In the lab, MgH2 (P42/mnm) at ambient pressure shows a volume of 10.27 Å³/atom (diffraction). rutile-type MgH2 (under an applied pressure of 3 GPa) was studied in DFT-r2SCAN, where its cell volume per atom equals 9.5 Å³ per atom.
Within PET-OMAD-S (machine-learned potential), ordered Zn0.5Hg0.5S0.25Se0.5Te0.25 (Pmm2) is found to have a cell volume per atom of 25.8 Å³ per atom.
GaCl (C2/m) was studied in r2SCAN+D3(BJ), where its cell volume per atom equals 26.8 Å³ per atom.
HfVCN (Pmn21) was studied in r2SCAN+D3(BJ), where its cell volume per atom equals 10.7 Å³ per atom.